Computed values

DFT-LDA run on GeTi3O8 (#160), (0001) plane strained biaxially by +3.6%, remaining dimensions unchanged finished: average electron effective mass = 1.27 mₑ
DFT-LDA run on Sc2TaNbN4 (#156) finished: density of states within about 0.4 eV of the Fermi energy = 0.125 states/eV per atom
DFT (PBEsol) run on MnNiF4 (Cmmm), -2.4% uniaxial strain along [100] finished: longest Ni–neighbour distance in the first coordination sphere = 2.028 Å, average strain perpendicular to the loading direction = 0.496 %
DFT (r2SCAN) run on TaW2Mo (#216) finished: heat of formation = -0.11 eV atom⁻¹
DFT (PBEsol) run on Zn3CdSn2O8 (Pm), -2.4% uniaxial strain along [001] finished: average electron effective mass = 0.16 mₑ
SevenNet-l3i5 (machine-learned potential) run on FeNiB2 (#26), uniaxial strain ∥ [100]: -0.75% finished: total energy per atom referenced to zero strain = 0.252 meV atom⁻¹, uniaxial stress (tension positive) = -1.312 GPa
revTPSS run on Li2TaNbO6 (R-3), +2.4% biaxial strain in the (0001) plane finished: theoretical band gap Eg = 2.78 eV
DFT-LDA run on MnP-type FeAs (Pnma), at 5 GPa (remark: doubtful) finished: density of states within about 0.2 eV of the Fermi energy = 0.469 states/eV per atom
vdW-DF run on In2AlPAs2 (Cm) finished: mh* (harmonic average over directions) = 0.167 mₑ
DFT (PBEsol) run on TiSi2O6 (C222), on the lattice of SnSi2O6 finished: avg. NN distance rNN = 1.653 Å, ⟨dNN⟩ (Ti site, 4-fold coordination) = 1.813 Å
HSE06@PBE run on MgZnO2 (Cmmm), -1.6% biaxial strain in the (001) plane finished: theoretical band gap Eg = 3.64 eV; vs observed: MgZnO2 (alloy, P63mc): band gap = 4.5 eV (film)
DFT (PBE) run on CsRbPb2Br6 (#123) finished: theoretical minimum vertical band gap = 1.668 eV
PET-OMat-S (machine-learned potential) run on ordered Hf0.2Ti0.8N (#87) finished: incompressibility = 264 GPa
PBE+D3(BJ) run on ordered Ge0.125Si0.875C (#156), uniaxial strain ∥ [0001]: -0.75% finished: theoretical minimum vertical band gap = 3.333 eV
DFT (PBEsol) run on delta-WN (P-6m2) finished: unit cell dimension a = 2.839 Å, c = 2.881 Å, calculated density = 16.33 g/cm³, avg. NN distance rNN = 2.182 Å, shortest W–X distance (X any atom) = 2.182 Å; vs observed: a = 2.9 Å (hP2), density = 15940 kg/m³ (hexagonal)
PBE+D4 run on Mg3Zn2O5 (C2/m), +1.6% biaxial strain in the (001) plane finished: theoretical band gap Eg = 2.24 eV